Simulation summary

compound; symmetry; method; result; experiment
lithium magnesium bromide (Li2MgBr4); Cmmm, No. 65; AFQMC on cohesion (against r2SCAN); auxiliary-field quantum Monte Carlo correction to the cohesive energy 0.11 eV/atom; -
Au6TeS2; P4_2/nnm, No. 134; HSEsol; calculated Eg 2.98 eV; -
Mn3OF4; C2/c, No. 15; r2SCAN+U; V/N 12.9 Å^3/atom; -
Ag3ScCl6; R-3; HSE06; calculated lowest direct bandgap 4.33 eV; -
manganese palladium fluoride (MnPd2F6); Cmmm, No. 65; r2SCAN+U; V/N 13.8 Å^3/atom; -
cesium iron oxide (Cs5Fe2O6); C2/m, No. 12; r2SCAN+rVV10; magnetic moment 0.00 μB/atom; -
RbAu; Fm-3m; HSEsol; ΔEf -0.05 eV/atom; -
actinium iron chromium oxide (Ac2FeCrO6); R-3, No. 148; r2SCANh; "maximum local magnetic moment 3.97 μB; saturation magnetization 0.19 T; energy of the lowest non-ferromagnetic order relative to the ferromagnetic state -14 meV per magnetic atom"; -
rubidium bromide (RbBr3); I4/mcm, No. 140; r2SCAN+rVV10; V/N 35.7 Å^3/atom; -
barium tantalum niobium oxide (BaTaNbO6); P-31m, No. 162; PBE; V/N 16.0 Å^3/atom; -
cesium nickel chromium chloride (CsNiCrCl6); F-43m, No. 216; PBE; V/N 25.5 Å^3/atom; -
RbKSmNbO5; P4/nmm, No. 129; r2SCAN; V/N 16.7 Å^3/atom; -
scandium nickel indium silicide (Sc4Ni2InSi4); C2/m, No. 12; r2SCAN; "density ρ 4.81 g/cm3; decomposition energy (negative if stable) -9 meV per atom; cohesive energy Ec 5.06 eV/atom; total DOS at the Fermi energy 0.31 per eV per atom"; -
cobalt oxide (CoO2); I-42d, No. 122; r2SCAN+U; V/N 19.0 Å^3/atom; CoO2 (Cm): volume 10.12 Å³/atom (diffraction)
rubidium manganese hydride (RbMnH3); Pm-3m, No. 221; r2SCAN+rVV10; magnetic moment 0.00 μB/atom; -
zinc chromium fluoride (ZnCrF5); C2/c, No. 15; r2SCAN+U; ΔEf -2.81 eV/atom; -